| compound | space group | functional | volume per atom [Å3/atom] | measured |
|---|---|---|---|---|
| tetragonal LaB2C2 | P4/mbm | r²SCAN+rVV10 | 11.6 | volume 11.55 Å³/atom (diffraction) |
| half-Heusler BiPtY | - | r²SCAN | 25.1 | - |
| tetragonal InCsTe2 | I4/mcm | r²SCAN+rVV10 | 38.8 | InCsTe2 (C2/c): volume 42.56 Å³/atom (293 K, diffraction) |
| tetragonal ordered In0.5Ga0.5S | I4/mcm | r²SCAN+rVV10 | 22.7 | - |